Calculated properties

crystal & symmetry & case & theory & calculated bandgap [eV] & experiment \\
\hline
hexagonal calcium zinc oxysulfide & P6$_3$mc, No. 186 & r2SCAN-optimized structure & QSGW & 5.30 & band gap 3.7 eV (experimental value quoted from Sambrook et al. 2007) \\
chalcopyrite lithium gallium telluride & I$\bar{4}$2d, No. 122 & - & revPBE & 1.58 & band gap 2.31 eV (chalcopyrite) \\
tetragonal BaTiO3 & P4mm & on the r2SCAN structure & PBEsol with its own U and V & 3.11 & band gap 3.2 eV \\
orthorhombic NaScSe$_2$O$_6$ & Pnma, No. 62 & - & HSE06 & 5.46 & optical gap 5.5 eV (298 K, UV-vis diffuse reflectance) \\
monoclinic TaAlCa$_2$O$_6$ & P2$_1$/c, No. 14 & - & PBEsol & 4.30 & - \\
cubic BAs & F-43m & - & B3LYP & 2.49 & band gap 1.81 eV (cubic) \\
manganosite (manganese(II) oxide) & - & lattice parameters and atomic positions from r2SCAN+U & CAM-B3LYP & 6.16 & band gap 3.9 eV \\
Li2ZnGe & F-43m & - & r²SCAN+D4 & 0.30 & - \\
carlinite (thallium(I) sulfide) & - & using the r2SCAN-rVV10 relaxed structure & evGW0 & 1.61 & band gap 1.12 eV (anti-CdI2-type superstructure, optical absorption) \\
rhombohedral KBOC & R3m, No. 160 & r2SCAN-optimized structure & r²SCAN0 & 7.99 & - \\
calcium oxide & - & r2SCAN-optimized structure & HSE06 & 5.31 & band gap 6.9 eV (direct, from optical data) \\
cubic Cd$_4$As$_2$I$_3$ & Pa$\bar{3}$, No. 205 & using the r2SCAN-rVV10 relaxed structure & r²SCAN0 & 3.11 & - \\
barium gadolinium niobate double perovskite & I4/m, No. 87 & - & r²SCAN0 & 5.70 & - \\
orthorhombic calcium magnesium silicide & Pnma, No. 62 & - & LDA & 0.00 & band gap 0.26 eV (photoemission) \\
YAB (YAl3(BO3)4) & R32 & - & HSEsol & 7.36 & optical gap 7.29 eV (vacuum-ultraviolet transmission cutoff) \\
tetragonal Ag$_2$KPS$_4$ & I$\bar{4}$2m, No. 121 & r2SCAN-optimized structure & G0W0@r²SCAN & 2.48 & band gap 2.92 eV (powder, optical absorption edge) \\
hexagonal Hg$_3$AsS$_4$Br & P6$_3$mc, No. 186 & r2SCAN-optimized structure & G0W0@HSE06 & 2.89 & band gap 2.43 eV (optical absorption) \\
orthorhombic calcium silicon nitride & Pbca, No. 61 & r2SCAN-optimized structure & PBEsol-1/2 & 5.65 & optical gap 4.16 eV (orthorhombic, approximate value, diffuse reflection spectrum) \\
monoclinic V$_2$ZnBa$_2$O$_8$ & P2$_1$/c, No. 14 & - & r²SCAN & 3.83 & - \\
orthorhombic NbCuK$_2$S$_4$ & Fddd, No. 70 & - & r²SCAN-L & 2.09 & - \\
zircon-type scandium phosphate & - & - & B3LYP & 6.74 & optical gap 7.5 eV (powder, exciton peak in VUV luminescence excitation spectrum) \\
Pb2VO2(SeO3)2Cl & P21 & - & HSE06 & 2.71 & Pb2VO2(SeO3)2Cl (monoclinic): band gap 2.41 eV \\
LBO (LiB3O5) & Pna21 & on the r2SCAN structure & LC-ωPBE & 14.09 & optical gap 8.0 eV (single crystal, absorption edge at 155 nm) \\
orthorhombic Sr$_2$V$_3$O$_{18}$Se$_5$ & Pnma, No. 62 & - & PBEsol & 1.07 & - \\
anatase (titanium dioxide) & - & - & MS2 & 2.47 & band gap 3.3 eV (anatase) \\
Ruddlesden-Popper Zr$_2$Ba$_3$S$_7$ & P4$_2$/mnm, No. 136 & - & vdW-DF-cx & 0.76 & band gap 1.28 eV (single crystal, 295 K, photoluminescence peak) \\
arcanite (potassium sulfate) & - & - & rVV10 & 5.21 & - \\
orthorhombic yttrium orthoferrite & - & lattice parameters and atomic positions from r2SCAN+U & G0W0@HSE06 with spin-orbit coupling & 4.35 & band gap 2.58 eV \\
rhombohedral InNaSe$_2$ & R$\bar{3}$m, No. 166 & r2SCAN-optimized structure & an optimally tuned hybrid with spin-orbit coupling & 2.12 & - \\
Sr2CuO2Cl2 & I4/mmm & - & HSEsol & 2.65 & optical gap 2.0 eV (roughly, at the peak of the charge-transfer exciton, at an unstated temperature, from the optical absorption spectrum) \\
ilmenite sodium bismuthate & R$\bar{3}$, No. 148 & r2SCAN-optimized structure & G0W0@PBE & 2.77 & band gap 2.6 eV \\
hexagonal cesium arsenide & P6$_3$cm, No. 185 & - & MS2 & 0.28 & - \\